DFT results

Crystal, Symmetry, System, Functional, Remark, Result, experiment
Sr₄MgZn₃, "Pmm2, #25", "Y dopant on a Sr site (Y_Sr) (next to 2 Mg and 5 Zn), 1-in-16 replacement", r2SCAN, -, energy of substitution 0.3 eV, -
Cs₂ThBr₅I, "I4mm, #107", -, DD-RSH-CAM, -, calculated largest eigenvalue gap in the neighborhood of the Fermi level 6.377 eV; calculated HOMO-LUMO gap 6.377 eV, -
Ag₅In, "P6̄2m, #189", "Ga dopant on an In site (Ga_In), 1-in-6 replacement", vdW-DF2, doubtful: it includes the strain energy of another functional's geometry, energy of substitution 0.1 eV, -
D022 TaAl₃, -, "As dopant on an Al site (As_Al) (site 2 of 2), 1-in-27 replacement", HSE06, -, D(E) averaged from about 0.4 eV below to about 0.4 eV above E_F 0.203 states/eV per atom, -
TaVN, P3m1, "neutral N vacancy, 27-atom cell", optB88-vdW, -, D(E) averaged from about 0.4 eV below to about 0.4 eV above E_F 0.632 states/eV per atom, -
cubic Laves phase ZrCo₂, -, -, r2SCAN, -, D(E) averaged from about 0.4 eV below to about 0.4 eV above E_F 1.196 states/eV per atom, -
BaPd2Sn2, P4/nmm, -, HISS+SOC, -, D(E) averaged from about 0.2 eV below to about 0.2 eV above E_F 0.459 states/eV per atom, -
Y2HfN3, P-3m1, -, SevenNet-l3i5 (machine-learned potential), -, incompressibility 196 GPa, -
TaMo, -, "film with its surfaces parallel to the (001) planes, around 11 Å thick, {110} surface in the parent cubic setting, substitutional Ti on the outermost Ta sites", PBEsol, -, calculated band gap 0.0 eV, -
ZrSiC₂, "P3m1, #156", "neutral interstitial Li atom (Liᵢ), supercell size: 36 atoms, reference: pure elements", r2SCAN, -, ΔE_f 0.7 eV, -
GeCu₂O₄, "Fddd, #70", -, r2SCAN, not the ground state, D(E) averaged from about 0.4 eV below to about 0.4 eV above E_F 0.023 states/eV per atom; spin polarization around the Fermi energy -15.76 %; maximum spin magnetic moment on a single atom 0.695 μ_B, "GeCu2O4 (I41/amd): ordered moment = 0.89 μB (for Cu, roughly, at 2 K, by neutron diffraction, on a powder)"
Pd2InSb, P21/c, -, r²SCAN+SOC, -, D(E) averaged from about 0.4 eV below to about 0.4 eV above E_F 0.287 states/eV per atom, -
In₄Al₄N₂AsP₅, "Imm2, #44", -, PET-MAD-S 1.6 (machine-learned potential), -, incompressibility 82 GPa, -
Y6As5Bi, C2/m, -, vdW-DF3-opt2, -, D(E) averaged from about 0.4 eV below to about 0.4 eV above E_F 0.144 states/eV per atom, -
CoCu4, R-3m, -, PET-OMat-S (machine-learned potential), -, lowest q = 0 optical phonon frequency ν_opt (minus sign if imaginary) 68.00 cm-1, -
FeCo₃Ni₈, "P3̄1m, #162", "(101̄0) surface, 7.4 Å thin film", GAM, -, magnetization M 1.1 μB per atom, -
LaGaSe₂, "Pmc2₁, #26", "(010) surface, 11.6 Å thin film", MS0, doubtful: it includes the strain energy of another functional's geometry, surface energy γ 0.7 J/m^2, -
Sr2IrPt3Ge4, P-4m2, -, HSE12s, -, D(E) averaged from about 0.4 eV below to about 0.4 eV above E_F 0.341 states/eV per atom, -
RbK₂H₂F, "I4/mmm, #139", "(100) surface, 7.9 Å thin film", HSE06, -, IP 3.9 eV, -
HfTiO₄, "I4₁md, #109", -, r²SCAN+D3(BJ), -, V/N 11 Å³/atom, -
ScAgZrSe₄, "Imma, #74", "Lu dopant on a Sc site (Lu_Sc), 1-in-4 replacement", DD-RSH-CAM, -, calculated largest eigenvalue gap in the neighborhood of the Fermi level 1.200 eV; calculated HOMO-LUMO gap 1.200 eV, -
LaRhGa, "P6̄2m, #189", -, PET-MAD-S 1.6 (machine-learned potential), -, lowest q = 0 optical phonon frequency ν_opt (minus sign if imaginary) 36.21 cm-1, -
Mg₂SiO₄, "I4̄2d, #122", "N dopant on an O site (N_O), 1-in-24 replacement", r2SCAN, -, total spin moment per cell 1 μ_B; maximum spin magnetic moment on a single atom 0.605 μ_B, -
Ta4N5, -, "(100) film, about 14 Å thick", LDA, -, D(E) averaged from about 0.2 eV below to about 0.2 eV above E_F 0.297 states/eV per atom, -